We ran PET-OMAD-S (machine-learned potential) on NbW2 in P-3m1, trigonal (remark: without LO-TO splitting) and found that its top optical phonon is 221 cm-1.
When MgSe3Si in R-3, rhombohedral is calculated with PBEsol, the density is 4.574 g/cm³, the mean distance to the nearest neighbour is 2.495 Å, the lattice constant a is 6.376 Å, the lattice constant c is 17.90 Å and the mean distance from the Se site to its 3 nearest neighbours is 2.517 Å.
When CdZnS2 in P-4m2 (+2.4% biaxial strain in the (001) plane) is calculated with HSE06@PBE, the calculated smallest direct gap is 2.527 eV.
In experiments on LaS (Fm-3m), the Debye temperature is 276 K (calorimetric, low-temperature specific heat). When NaCl-type lanthanum monosulfide is calculated with PBEsol+D3(BJ), the elastic Debye temperature is 322.5 K.
We ran PBEsol on Cd4TeSe3 in Cm and found that its bulk modulus is 49 GPa.
When NaCl (Fm-3m) is measured, the volume is 22.43 Å³/atom (diffraction). When halite (table salt) is calculated with PBE, the volume is 23.1 Å³/atom.
Measurements on HfH2 (I4/mmm) find a formation enthalpy of -133 kJ/mol (298 K). We ran PBEsol on ε-HfH2 in I4/mmm and found that its energy of formation is -0.58 eV/atom.
When Al2InN4Sc in P4mm, tetragonal is calculated with PBEsol, the shear modulus (Hill average) is 144.4 GPa, the Young's modulus (Hill average) is 351.8 GPa, the elastic constant C11 is 431.0 GPa, the elastic constant C12 is 60.83 GPa and the elastic constant C13 is 134.9 GPa.
When lead(II) chloride (PbCl2) in Fm-3m, cubic is calculated with PBE, the lowest optical phonon at the zone centre (negative if imaginary) is 61.30 cm⁻¹.
We ran MS2 on MgSSeZn in P3m1, trigonal (external pressure of 3 GPa) and found that its mean electron mass is 0.20 m_e.
Experimentally, unstrained CoSi2 (Fm-3m) has a plasma energy of 5.8 eV (optical). We ran r2SCAN on fluorite-type cobalt disilicide (-1% [001] uniaxial strain) and found that its density of states within about 0.2 eV of the Fermi level is 0.320 states/eV per atom, its mean Fermi velocity is 7.876 10⁵ m/s, its Drude plasma energy (mean over directions) is 6.561 eV, its Drude plasma energy (in the basal plane) is 6.588 eV, its Drude plasma energy (along c) is 6.506 eV and its resistivity times mean free path, ρλ (mean over directions) is 9.313 10⁻¹⁶ Ω m².
Experimentally, CaF2 (Fm-3m) has a volume of 13.59 Å³/atom (diffraction). When CaF2 in Fm-3m is calculated with PBE, the volume is 14.0 Å³/atom.
We ran WC on Au3CsTe2 in P-3m1, trigonal and found that its mean electron mass is 0.30 m_e.
In experiments on LaVO4 (monoclinic monazite, P21/c), the band gap is 3.5 eV (powder). We ran r2SCAN on zircon-type lanthanum vanadate and found that its calculated band gap is 3.37 eV.
Measurements on KCl (Fm-3m) find a volume of 31.15 Å³/atom (diffraction). We ran PBEsol on rock-salt potassium chloride in Fm-3m, cubic and found that its volume is 30.1 Å³/atom.
We ran PBEsol on N2ScY in P-4m2, tetragonal and found that its elastic Debye temperature is 386.5 K.
We ran PBEsol on HSE06 bands + spin-orbit coupling on c-boron arsenide (+3% [111] uniaxial strain) and found that its electron mobility at 300 K (mean over directions) is 777.7 cm²/(V s), its electron mobility at 300 K (along the stress) is 960.4 cm²/(V s), its electron mobility at 300 K (across the stress, on average) is 686.4 cm²/(V s), its hole mobility at 300 K (mean over directions) is 3877 cm²/(V s), its hole mobility at 300 K (along the stress) is 1490 cm²/(V s) and its hole mobility at 300 K (across the stress, on average) is 5070 cm²/(V s).
When InN2Sc in R-3m, rhombohedral is calculated with r2SCAN, the elastic constant C13 is 99.16 GPa, the elastic constant C33 is 377.7 GPa, the elastic constant C44 is 91.84 GPa, the Poisson's ratio (Hill average) is 0.256, the longitudinal speed of sound in a polycrystal is 7.399 km/s and the transverse speed of sound in a polycrystal is 4.235 km/s.
Measurements on As2CuY (P4/nmm) find a Debye temperature of 265 K (polycrystal, calorimetric, heat-pulse calorimetry). We ran PET-OMAD-S (machine-learned potential) on As2CuY in P4/nmm, tetragonal and found that its elastic constant C44 is 28.91 GPa, its Poisson's ratio (Hill average) is 0.306, its longitudinal speed of sound in a polycrystal is 4.649 km/s, its transverse speed of sound in a polycrystal is 2.457 km/s and its elastic Debye temperature is 311.4 K.
We ran HSE06@PBE on rorisite (CaClF) ((001) in-plane biaxial strain of -1.5%) and found that its calculated smallest direct gap is 7.337 eV.
We ran PBEsol on Pb4SeTe3 in Pm-3m, cubic and found that its volume is 32.2 Å³/atom.
In experiments on GeO2 (P42/mnm), the density is 6.2777 g/cm³ (rutile, 298 K, X-ray density) and a = 4.396, c = 2.863 Å (tetragonal). We ran PBEsol on rutile germania in P42/mnm, tetragonal and found that its density is 6.139 g/cm³, its mean distance to the nearest neighbour is 1.885 Å, its lattice constant a is 4.429 Å, its lattice constant c is 2.885 Å and its mean distance from the Ge site to its 6 nearest neighbours is 1.896 Å.
We ran PBE on B2 CaPd and found that its volume is 22.2 Å³/atom.
As measured, BaF2 (fluorite, Fm-3m) at ambient pressure has a smallest direct gap of 11.0 eV (single crystal, Γ15-Γ1 interband transition, above exciton peak, reflection spectra). We ran LDA on cubic barium fluoride (external pressure of 4 GPa) and found that its calculated smallest direct gap is 7.102 eV.